First-principles data

r²SCAN+D3(BJ) gives C₃H₅AuClN (P2₁/m) (at a pressure of 1 GPa) a maximum first-shell H–neighbour separation r_max of 1.093 angstrom and a volume change of -6.684 %.

HISS predicts that infinite-layer SrCuO₂ (uniaxially strained by -1.5% along [001]) has a V/N of 12.9 Å³/atom.

LDA gives Ru₃CoAl₄ (I4/mmm) a V/N of 12.5 Å³/atom.

OFR2 predicts that barium disilicide (BaSi₂) (P6/mmm) has a D(E) averaged from about 0.2 eV below to about 0.2 eV above EF of 0.617 states/eV per atom and an average electron speed at the Fermi level of 5.446 10⁵ m/s.

r²SCAN+D3(BJ) predicts that C₃₄H₄₂N₆NiS₄ (P1̄) has a V/N of 10.0 Å³/atom. Experiment gives it a volume of 10.96 Å³/atom (296 K, diffraction).

SevenNet-0 (machine-learned potential) predicts that Au₃POSe₃ (Cm) has an E_f of -0.27 eV atom⁻¹.

HSE06 predicts that ZnAl2SnO6 (R3) (R3 order with 77% unlike pairs) has a V/N of 9.8 Å³/atom.

r2SCAN predicts that RuPd₄PtSi₃ (Amm2) has a Debye temperature (elastic) of 342.3 K.

SG4 predicts that YGaSnSi (P4/mmm) (+3% equibiaxial strain in (110), other strain components zero) has a D(E) averaged from about 0.2 eV below to about 0.2 eV above EF of 0.423 states/eV per atom, a strain energy of 17.75 meV/atom and a half-trace of the in-plane stress tensor (compression negative) of 4.532 GPa.

mTASK predicts that Ti₅Ta (P6̄2m) (uniaxial ε_[0001] = +2.4%, ε⊥ = 0) has a D(E) averaged from about 0.2 eV below to about 0.2 eV above EF of 1.220 states/eV per atom.

r2SCAN predicts that Mg₄SiGe₃P₂As₆ (P1) (uniaxially strained by +0.75% along [001]) (remark: doubtful) has an average electron effective mass of 0.67 m_0.

LDA predicts that ordered MoS₀.₅Se₁.₅ (P3m1) has a V/N of 18.7 Å³/atom.

HSE06 predicts that Nb2PdTe4 (C2/m) has a V/N of 23.5 Å³/atom.

PET-OMat-S (machine-learned potential) gives Zr8Ir5RhFe2 (Cm) an E_f of -0.66 eV atom⁻¹.

PBEsol gives CrMoSi₃C₅ (R3m) an E_f of 0.17 eV atom⁻¹.

r2SCAN gives Cs₂InBiI₆ (R3) (remark: doubtful) a V/N of 49.4 Å³/atom.

mBEEF gives TiCo₈ (I4/mmm) (remark: doubtful) a D(E) averaged from about 0.2 eV below to about 0.2 eV above EF of 0.630 states/eV per atom, a degree of spin polarisation around EF of -60.07 % and a largest local magnetic moment (spin contribution) of 1.650 Bohr magnetons.

MS1 predicts that Al₂BiSbO₈ (Immm) has a V/N of 10.8 Å³/atom.

HSE06 predicts that Pt7NiGe4 (C2/m) has a D(E) averaged from about 0.4 eV below to about 0.4 eV above EF of 0.261 states/eV per atom.

mBEEF predicts that Sr₂PtAl (R3m) ((0001) biaxial strain, ε = +1.2%) has a V/N of 34.5 Å³/atom.

DD-RSH-CAM gives Pb₉Sb₈S₂₁ (C2/c) a calculated E_gap of 2.23 eV. In the lab, Pb9Sb8S21 (C2/c) shows a band gap of 1.5 eV (powder, diffuse reflectance absorption edge).

GFN1-xTB (tight binding) predicts that rock-salt titanium carbide (Fm3̄m) (uniaxially strained by +0.5% along [110]) has a strain energy of 0.291 meV/atom and an applied uniaxial stress (σ > 0 for tension) of 1.764 GPa.

PET-OMAD-S+D3(BJ) (machine-learned potential) gives Cs₄K₂SbP (P6̄m2) (uniaxially strained by +2% along [0001]) a V/N of 41.1 Å³/atom.

r2SCAN predicts that y-yttrium disilicate ((001) biaxial strain, ε = -1%) (remark: doubtful) has a mh* (harmonic average over directions) of 4.444 m_0.